Calculated properties

compound & symmetry & case & functional & remark & result & lab value \\
\hline
La3IrO7 & Cmcm & - & HSE06 & - & computed band-gap energy 1.4 eV & - \\
NaTi2SbO6 & R3 & - & r2SCAN with the gap of HSE06, with independent particles & - & Im(ñ) of the film at 193 nm 1.59; optical constant n of the film at a wavelength of 193 nm 2.29 & - \\
Ga2HfSnO7 & P-1 & - & HSE06 & - & magnetic moment 0.0 μB per atom & - \\
MgMnTeO6 & P42nm & temperature: 300 & r²SCAN & without scattering by spins & phonon thermal conductivity κph in the direction where it is highest, from the Boltzmann equation with r2SCAN at 300 K 30.40 W/m·K; Tr(κL)/3 of the isotopically pure material at 300 K (BTE, r2SCAN functional) 26.66 W/m·K; aa component of the lattice thermal conductivity tensor at 300 K (BTE with r2SCAN force constants) 23.71 W/m·K; lattice thermal conductivity along the b axis at 300 K (BTE, r2SCAN) 23.71 W/m·K; c-axis κ_lat at 300 K from first-principles Boltzmann transport (r²SCAN) 30.40 W/m·K & - \\
SrBi3 & C2/m & - & r²SCAN & - & mean atomic volume 36 A^3/atom & - \\
Sc2ZnN & P4/nmm & - & r²SCAN & - & incompressibility 113 GPa & - \\
LiAl7 & Fm-3m & - & phonons alone in r2SCAN, at 300 K & - & electron λ_mfp (300 K, r2SCAN) 16.8 nm & - \\
2H-MoTe2 & P63/mmc & - & r2SCAN+rVV10 & - & formation energy per atom -0.3 eV/atom & MoTe2 (P21/m): formation enthalpy -84 kJ/mol (powder, 298.15 K, quoted from O'Hare and Hope) \\
BeAlAsTe & R3m & - & r²SCAN & - & elastic shear modulus 43 GPa; elastic modulus (E) 106 GPa & - \\
TlSrSb3Si2O13 & P-31m & - & rev-vdW-DF2 & - & formation energy per atom -2.1 eV/atom & - \\
BaCd2Sb2 & P63/mmc & - & Boltzmann equation in r2SCAN & without scattering by electrons; metallic, and in good metals electrons carry most of the heat; the lattice part leaves out scattering by electrons, so may be too high & κL anisotropy (max/min) at 300 K from the r²SCAN phonon BTE 1.39; smallest eigenvalue of the κL tensor at 300 K (r2SCAN-BTE) 1.62 W/m·K; average lattice thermal conductivity at 300 K (r2SCAN) 2.04 W/m·K & - \\
Mg3W2Mo3N10 & P63/mmc & (0001) facet & r²SCAN & may be polar & specific surface energy 2.3 J/m2 & - \\
BeAl2Ta2O9 & Cc & - & r²SCAN & - & elastic shear modulus 100 GPa; elastic modulus (E) 256 GPa & - \\
NdAc3Be4O10 & P1 & (10-1) facet & r²SCAN & perhaps lowered by a distortion & specific surface energy 1.4 J/m2 & - \\
CoCr(BO3)2 & R-3 & temperature: 300 & HSE06 & - & HSE06-BTE ratio of four-phonon to total scattering for heat-conducting modes at T = 300 K 2.0 %; phonon mean free path at 50% cumulative lattice thermal conductivity at 300 K (BTE, HSE06) 89.1 nm & - \\
CoNi2 & Pnma & - & r²SCAN & - & formation energy per atom 0.0 eV/atom & - \\
Sc2WC3 & Immm & - & r2SCAN, with independent particles & - & Im(ñ) of the film at 193 nm 2.21; optical constant n of the film at a wavelength of 193 nm 1.77; thickness needed to block 193 nm light to OD 3 48 nm & - \\
Sn(SO4)2 & P-3 & - & r2SCAN+rVV10 & - & ω_max(Γ) without LO-TO splitting 1420 cm⁻¹; wavenumber of the most intense Raman band in the 120–400 cm⁻¹ region 357 cm⁻¹; Raman scattering efficiency of the strongest peak in the 120–400 cm⁻¹ range 278.7 10⁻⁹ per cm and steradian; integrated intensity of the strongest Raman peak between 120 and 400 cm⁻¹ relative to the whole spectrum 53 %; total Raman scattering efficiency in the 120–400 cm⁻¹ range (excluding LO modes) 345.0 10⁻⁹ per cm and steradian & - \\
PaCoSn & F-43m & - & r²SCAN & - & incompressibility 134 GPa & - \\
delafossite copper scandium oxide & R-3m & wavelength: 193 & HSE06 with independent particles, at long wavelengths & - & static refractive index (HSE06, independent-particle approximation) 2.09; static birefringence Δn (HSE06, IPA) 0.154 & - \\
CaMg3Cu20CdZn15 & R3m & - & r²SCAN & - & mean atomic volume 13 A^3/atom & - \\
SrCaPbMoO6 & Pc & element: Mo & r²SCAN & - & Mo EFG Vzz -6.18 10²¹ V/m²; Mo quadrupolar asymmetry parameter ηQ 0.42; quadrupole coupling of ⁹⁵Mo 3.29 MHz; frequency of ⁹⁵Mo's highest NQR line 0.95 MHz & - \\
SrCuPt2O6 & Cmmm & temperature: 300 & Boltzmann equation in r2SCAN+U & without scattering by spins & average κ_lat (r2SCAN+U, 300 K) 34.5 W/m·K; lowest directional κL at 300 K (r2SCAN+U, phonon BTE) 23.10 W/m·K; ratio of maximum to minimum directional lattice thermal conductivity at 300 K from the Boltzmann transport equation with r2SCAN+U 2.20 & - \\
KCaGaNF & P4/nmm & - & r²SCAN & - & mean atomic volume 17 A^3/atom & - \\